Calculated properties

Measurements on LaTe3 (Cmcm) find a Debye temperature of 180 K (from the low-temperature heat capacity, on a single crystal). rVV10 predicts that LaTe3 (lanthanum tritelluride) [Cmcm] has a vL of 3.21 km/s, a S-wave velocity VS of 1.74 km/s and a Debye temperature (ΘD) of 171 K.

In the lab, Ir (Fm-3m) shows a longitudinal speed of sound of 5380 m/s (fcc, 293 K), a transverse speed of sound of 3.145 km/s (298 K, quasi-isotropic) and a Debye temperature of 420 K (calorimetric, fit of specific heat). MS2 gives fcc iridium [Fm-3m] a vL of 5.68 km/s, a S-wave velocity VS of 3.32 km/s and a Debye temperature (ΘD) of 454 K.

Experimentally, NiF2 (P42/mnm) has a longitudinal speed of sound of 6.147 km/s (rutile, 300 K, isotropic Hill average from single-crystal elastic constants, ultrasonic pulse), a transverse speed of sound of 3.088 km/s (rutile, 300 K, isotropic Hill average from single-crystal elastic constants, ultrasonic pulse) and a Debye temperature of 461.9 K (rutile, 300 K, from elastic constants, from Hill average sound velocities at room temperature, ultrasonic pulse). revPBE gives rutile nickelous fluoride [P42/mnm] a vL of 5.72 km/s, a S-wave velocity VS of 2.97 km/s and a Debye temperature (ΘD) of 425 K.

rev-vdW-DF2 gives rhombohedral trinickel disulphide a vL of 5.91 km/s, a S-wave velocity VS of 3.08 km/s and a Debye temperature (ΘD) of 432 K.

When Nb3Au (Pm-3n) is measured, the Debye temperature is 280 K (A15, calorimetric). GGA-PBE gives A15 Nb3Au a vL of 4.92 km/s, a S-wave velocity VS of 2.38 km/s and a Debye temperature (ΘD) of 297 K.

In experiments on PdPb2 (I4/mcm), the Debye temperature is 152 K (calorimetric, low-temperature specific heat). r2SCAN+D3 predicts that PdPb2 [I4/mcm] has a vL of 2.95 km/s, a S-wave velocity VS of 1.32 km/s and a Debye temperature (ΘD) of 155 K.

Experiment gives Mo3Sb7 (Im-3m) a Debye temperature of 283 K (polycrystal, calorimetric, relaxation calorimetry). r2SCAN+rVV10 gives Ir3Ge7-type trimolybdenum heptaantimonide a vL of 4.80 km/s, a S-wave velocity VS of 2.59 km/s and a Debye temperature (ΘD) of 307 K.

Experimentally, HgSe (F-43m) has a Debye temperature of 151 K (zincblende, from elastic constants, low-temperature limit). rVV10 gives zinc-blende mercury(II) selenide [F-43m] a vL of 2.79 km/s, a S-wave velocity VS of 1.20 km/s and a Debye temperature (ΘD) of 126 K.

Experiment gives NbFeSb (F-43m) a Debye temperature of 375 K (polycrystal, calorimetric, C/T vs T² fit below 11 K). r2SCAN+D4 gives half-Heusler niobium iron antimonide a vL of 5.91 km/s, a S-wave velocity VS of 3.23 km/s and a Debye temperature (ΘD) of 413 K.

Experimentally, RbOs2O6 (Fd-3m) has a Debye temperature of 186 K (β-pyrochlore). PBE+D3 gives RbOs2O6 β-pyrochlore a vL of 5.89 km/s, a S-wave velocity VS of 3.44 km/s and a Debye temperature (ΘD) of 464 K.

In experiments on Ba4Au3Ge20 (Pm-3n), the Debye temperature is 249 K (type-I clathrate, calorimetric, heat capacity). r2SCAN+D3 gives Ba4Au3Ge20 [Pm-3n] a vL of 4.01 km/s, a S-wave velocity VS of 2.14 km/s and a Debye temperature (ΘD) of 249 K.

RPBE predicts that LuNiSi3 [Cmmm] has a vL of 5.86 km/s, a S-wave velocity VS of 3.48 km/s and a Debye temperature (ΘD) of 452 K.

As measured, LiPd2Ge (Fm-3m) has a Debye temperature of 244 K (from the heat capacity's T³ term, on a polycrystal). MS2 predicts that Heusler LiPd2Ge has a vL of 4.47 km/s, a S-wave velocity VS of 1.81 km/s and a Debye temperature (ΘD) of 228 K.

In the lab, TiFe (Pm-3m) shows a Debye temperature of 529 K (CsCl type, Mossbauer lattice temperature from 78-295 K slope, bare Fe atom mass assumed, 57Fe Mossbauer recoil-free fraction). BLYP gives CsCl-type TiFe a vL of 6.71 km/s, a S-wave velocity VS of 3.61 km/s and a Debye temperature (ΘD) of 500 K.

In experiments on BiCuOSe (P4/nmm), the longitudinal speed of sound is 3290 m/s, the transverse speed of sound is 1.9 km/s (polycrystal, 295 K, ultrasonic pulse-echo) and the Debye temperature is 243 K (polycrystal, from elastic constants, from ultrasonic speeds of sound). revPBE+D3 predicts that BiCuOSe (bismuth copper selenium oxide) [P4/nmm] has a vL of 3.95 km/s, a S-wave velocity VS of 2.07 km/s and a Debye temperature (ΘD) of 268 K.

Measurements on Ba (Im-3m) find a longitudinal speed of sound of 2.16 km/s, a transverse speed of sound of 1160 m/s (W type (bcc)) and a Debye temperature of 110 K (low temperature). r2SCAN+rVV10 gives body-centered cubic elemental barium a vL of 2.17 km/s, a S-wave velocity VS of 1.31 km/s and a Debye temperature (ΘD) of 106 K.